Calculated properties

VO$_{2}$F (Cm, #8) / r2SCAN+U+rVV10 / formation energy -2.37 eV per atom
CuMnO$_{3}$ (Im$\bar{3}$, #204) / r2SCAN (remark: the magnetic order is undecided) / magnetic moment per atom 0.44 μB per atom
K₂RuF₆ (P3̄m1) / r2SCAN+rVV10 / computed bandgap energy 0.64 eV
double perovskite Cs$_{2}$NaFeCl$_{6}$ / r2SCAN+U+rVV10 / mean atomic volume 27.1 Å3/atom; vs measured: volume = 27.64 Å³/atom (300 K, diffraction)
Fe2BeSi (P4/nmm) / r2SCAN / formation energy -0.18 eV per atom
double perovskite LiBa2ReO6 (Fm-3m) / PBE / mean atomic volume 13.7 Å3/atom
Li$_{3}$Ag$_{2}$Sb (P$\bar{6}$2m, #189) / r2SCAN / mean atomic volume 17.8 Å3/atom
Ag$_{2}$RuO$_{2}$(AsO$_{4}$) (C2/m, #12) / r2SCAN / theoretical density 6.03 g/cm3 / formation energy ΔE$_{cp}$ relative to the most competing phases 64 meV/atom / cohesion energy 4.04 eV per atom